Crystal; Space group; System; Method; Remark; Result; experiment
LiCrS2; C2/m; +0.5% strain applied along the [001] axis; r²SCAN; -; highest spin moment of any atom 2.871 μ_B; unstrained LiCrS2 (phase not stated): ordered moment 2.26 μB (for Cr, 4.2 K)
LaCeCu2Sn2; P-3m1; +1.5% (11-20) biaxial strain; GGA-PBE; -; "highest spin moment of any atom 0.680 μ_B; ΔE vs. the undeformed cell 4.068 meV/atom; mean biaxial stress (tension positive) 1.693 GPa"; -
GdTiO2S; P4/mmm; -; r²SCAN+rVV10; -; highest spin moment of any atom 6.719 μ_B; -
ScFe4Si2; P42/mnm; -; GGA-PBE; -; highest spin moment of any atom 1.100 μ_B; -
Bi2FeAlO6; R3; -1.5% strain applied along the [0001] axis; GGA-PBE; not the ground state; highest spin moment of any atom 4.133 μ_B; -
CuMnV2O6; R3; -; PBE+U; -; highest spin moment of any atom 4.550 μ_B; -
Sr3TiRuO7; I4mm; -; r²SCAN+rVV10; doubtful; highest spin moment of any atom 1.413 μ_B; -
LiFeC2O6; R32; -; SCAN; -; highest spin moment of any atom 4.159 μ_B; -
EuRh2Ga; P63/mmc; -; PBE+U; -; highest spin moment of any atom 6.720 μ_B; -
K2MgCrF6; I4/mmm; -; r²SCAN; -; highest spin moment of any atom 3.706 μ_B; -
Ta2FeC2; P4/mbm; -; GGA-PBE; -; highest spin moment of any atom 1.730 μ_B; -
CoZn5O6; P3m1; under biaxial strain of +2% in the (0001) plane, other dimensions fixed; GGA-PBE; -; highest spin moment of any atom 2.670 μ_B; -
PbCaFeBiO6; F-43m; -; GGA-PBE; -; highest spin moment of any atom 2.409 μ_B; -
KMn2O3; R-3m; -; PBE+U; -; highest spin moment of any atom 4.600 μ_B; -
CrRuB; Pmma; -; GGA-PBE; -; highest spin moment of any atom 1.350 μ_B; -
CoNiF4; Cmmm; +1.2% (001) biaxial strain; LDA (VWN)+U; -; highest spin moment of any atom 2.736 μ_B; -
LiCoMo2O8; C2/c; -; r²SCAN; -; highest spin moment of any atom 3.010 μ_B; -
AgCrP2Se6; -; 2D slab; LDA; -; highest spin moment of any atom 3.188 μ_B; -
MnPSe3; R-3; -; rev-vdW-DF2; -; highest spin moment of any atom 4.119 μ_B; ordered moment 4.74 μB (for Mn, 4.2 K, neutron powder diffraction)
FeAlF5; Immm; +1.5% uniaxial strain along [010]; vdW-DF2; -; "highest spin moment of any atom 3.697 μ_B; ΔE vs. the undeformed cell 1.071 meV/atom; uniaxial stress (tension positive) 1.738 GPa"; -
Li3Ti2VO6; C2/m; -; r²SCAN; -; highest spin moment of any atom 2.260 μ_B; -
PbMn2GeO6; P4mm; -; LAK; -; highest spin moment of any atom 2.846 μ_B; -
AgCrS2; R-3m; on the lattice of AuCrS2; GGA-PBE; -; highest spin moment of any atom 2.749 μ_B; unstrained AgCrS2 (R3m): ordered moment 2.66 μB (for Cr, 1.5 K, neutron powder diffraction)
cubic perovskite europium(II) titanate; -; -; WC; -; highest spin moment of any atom 6.858 μ_B; -